How well do first-principles methods describe Th2BiN2 (I4/mmm)?

Lattice constant c
- measured: 13.62 Å (X-ray diffraction)
- calculated, r2SCAN meta-GGA: 14.14 Å

Lattice constant a
- measured: 4.075 Å ((Na,Bi)2O2Cl type)
- calculated, r2SCAN meta-GGA: 4.071 Å

Density
- measured: 10.3 g/cm³ ((Na0.25Bi0.75)2O2Cl type, X-ray density)
- calculated, r2SCAN meta-GGA: 9.94 g/cm³
- calculated, DFT (PBE): 9.89 g/cm³
- calculated, r2SCAN+rVV10: 10.1 g/cm³
- calculated, HSE06 hybrid DFT: 10.01 g/cm³
- calculated, DFT (PBEsol): 10.32 g/cm³

Volume
- measured: 22.62 Å³/atom (diffraction)
- calculated, SCAN: 23.16 Å³/atom
- calculated, r2SCAN+rVV10: 23.05 Å³/atom
- calculated, PET-OMat-S (machine-learned potential): 23.65 Å³/atom
- calculated, the RPA on the volume (on r2SCAN's orbitals): 23.05 Å³/atom
- calculated, DFT (PBE): 23.53 Å³/atom
- calculated, HSE06 hybrid DFT: 23.25 Å³/atom
- calculated, optB86b-vdW: 23 Å³/atom
- calculated, DFT (PBEsol): 22.56 Å³/atom
- calculated, r2SCAN meta-GGA: 23.42 Å³/atom